Calculated properties

- AuBS2 (I-42d): PET-OMAD-S (machine-learned potential) volume 15.6 Å³ per atom
- monoclinic PdNi3Ge2Si2 (#6), +0.8% biaxial strain in the (100) plane: LDA volume 13.1 Å³ per atom
- trigonal Ta3Si3CGe5 (#156): LDA volume 19.2 Å³ per atom
- orthorhombic Ba3HfTi2O9 (#38), +2.4% uniaxial strain along [001]: GGA-PBEsol volume 13.5 Å³ per atom
- cubic Mn3SnC (#221), +2% biaxial strain in the (001) plane: PET-OMat-S (machine-learned potential) volume 12.2 Å³ per atom
- B2 MgAu (#221), at 8 GPa: GGA-PBEsol volume 16.1 Å³ per atom [expt.: MgAu (Pm-3m) at ambient pressure: volume = 17.48 Å³/atom (diffraction)]
- hexagonal boron phosphide (#187), -1% biaxial strain in the (0001) plane: GFN1-xTB (tight binding) volume 15.6 Å³ per atom [expt.: unstrained BP (F-43m): volume = 11.68 Å³/atom (diffraction)]
- hexagonal cobalt(II) telluride (#194), -0.75% biaxial strain in the (0001) plane: MACE-MPA-0 (machine-learned potential) volume 17.5 Å³ per atom
- TiWN2 (P-6m2), -1% biaxial strain in the (0001) plane: SevenNet-l3i5 (machine-learned potential) (remark: doubtful: it relaxed to a cell whose proportions differ from the given one's by over 8%) volume 9.8 Å³ per atom
- tetragonal Li3SbTe4 (#121): GGA-PBE volume 32.8 Å³ per atom
- rhombohedral RuCo2NiSi8 (#160), -3% uniaxial strain along [0001]: GFN1-xTB (tight binding) volume 14.5 Å³ per atom
- hexagonal iridium monosilicide (#186): PET-OMAD-S (machine-learned potential) volume 18.6 Å³ per atom [expt.: IrSi (Pnma): volume = 13.99 Å³/atom (diffraction)]